{"formula": "ZrTi2Ga4", "sg": "I4/mmm", "xc": "SCAN", "density of states within about 0.2 eV of the Fermi level [states/eV per atom]": 0.613}
{"formula": "cristobalite-like boron phosphate", "case": "at 12 GPa", "xc": "PET-OMAD-S (machine-learned potential)", "volume [Å³ per atom]": 9, "measured": "BPO4 (I-4) at ambient pressure: volume 10.38 Å³/atom (diffraction)"}
{"formula": "CsClF6", "sg": "R-3m", "xc": "HISS", "lowest optical phonon at the zone centre (negative if imaginary) [cm⁻¹]": -138.7}
{"formula": "HgZn3S2Se2", "sg": "Pmm2", "xc": "PBEsol", "remark": "doubtful", "static dielectric constant": 13}